Computed values

| Compound | Symmetry | Case | Theory | Remark | Formation energy [eV per atom] | measured |
|---|---|---|---|---|---|---|
| W$_{3}$TaS$_{2}$Se$_{4}$Te$_{2}$ | P3m1, #156 | - | HSE06+D3(BJ) | doubtful: it includes the strain energy of another functional's geometry | -0.60 | - |
| MoCu$_{3}$RuNi$_{3}$ | Cm, #8 | - | SevenNet-0 (machine-learned potential) | - | 0.09 | - |
| Sn$_{2}$Hg$_{6}$Se$_{6}$TeS | Imm2, #44 | - | optPBE-vdW | doubtful: it includes the strain energy of another functional's geometry | -0.13 | - |
| TiWS3Se | P3m1 | - | PBEsol | doubtful: it includes the strain energy of another functional's geometry | -1.01 | - |
| CrPd$_{12}$Sn$_{3}$ | P4/mmm, #123 | - | SevenNet-l3i5 (machine-learned potential) | - | -0.40 | - |
| Co$_{2}$Cu$_{4}$Al$_{5}$In$_{3}$ | C2, #5 | - | r²SCAN | doubtful: it includes the strain energy of another functional's geometry | -0.15 | - |
| MnCo7 | P-6m2 | - | HSE06 | doubtful: it relaxed to a cell whose proportions differ from the given one's by over 8% | -0.10 | - |
| TlAlO$_{2}$ | Ima2, #46 | - | r²SCAN | - | -2.38 | - |
| Cd$_{7}$Se$_{5}$Te$_{2}$ | R3m, #160 | - | r²SCAN | - | -0.68 | - |
| TaCu$_{5}$ | Cmmm, #65 | - | r²SCAN | - | 0.16 | - |
| CePdAs$_{2}$ | P4/nmm, #129 | - | PBEsol | - | -0.95 | - |
| GaSc$_{2}$InN$_{4}$ | P2/m, #10 | - | r²SCAN | - | -1.08 | - |
| ZrTa2W8 | C2/m | - | rev-vdW-DF2 | doubtful: it includes the strain energy of another functional's geometry | -0.02 | - |
| LuSiO | R-3m | - | MS1 | - | -2.18 | - |
| Ta$_{2}$W$_{3}$Pb | Cmmm, #65 | - | LDA | doubtful: it includes the strain energy of another functional's geometry | 0.36 | - |
| VPd6In | P4/mmm | - | HSE06 | doubtful | -0.57 | - |
| Pd3In2 | Fddd | - | AM05 | doubtful: it includes the strain energy of another functional's geometry | -0.32 | - |
| Zr$_{8}$Ir$_{5}$RhNi$_{2}$ | Cm, #8 | - | r²SCAN | - | -0.83 | - |
| ZrCoNiZn | F222 | - | PET-OMat-S (machine-learned potential) | doubtful: it relaxed to a cell whose proportions differ from the given one's by over 8% | -0.33 | - |
| BaCaRuInO$_{6}$ | F-43m, #216 | - | HSE06 | not the ground state | -1.92 | - |
| Pt$_{2}$NiZn | Pmmm, #47 | FM state | RPA@PBEsol | doubtful: it includes the strain energy of another functional's geometry | -0.35 | - |
| VAu3 | I4/mmm | - | MACE-MPA-0 (machine-learned potential) | not the ground state | 0.05 | - |
| NbZrN$_{2}$ | P-6m2, #187 | - | MACE-MPA-0 (machine-learned potential) | - | -1.41 | - |
| MgRhNiIn | F-43m, #216 | - | HSE06 | - | -0.51 | - |
| C14H4Br6N4 | P-1 | - | optPBE-vdW | - | 0.01 | - |
| Mg$_{2}$ZrNi$_{4}$Ge | P4/mmm, #123 | - | HSE06 | - | -0.26 | - |
| CsNbS$_{2}$ | P-6m2, #187 | - | MS2 | - | -1.20 | - |
| ZrSiO$_{4}$ | R-3m, #166 | - | LDA | - | -2.90 | ZrSiO4 (I41/amd): formation enthalpy -2024 kJ/mol (298 K, NIST-JANAF thermochemical tables) |
| Na$_{2}$CaBe$_{2}$F$_{8}$ | R-3m, #166 | - | PBEsol | - | -3.24 | - |
| PtPd2Al | P4/mmm | - | r²SCAN | - | -0.65 | - |
| Ga2Al3P5 | R3m | - | PET-OMat-S (machine-learned potential) | - | -0.55 | - |
| LiAlPb$_{2}$O$_{6}$ | P-31m, #162 | - | MACE-MPA-0 (machine-learned potential) | - | -1.50 | - |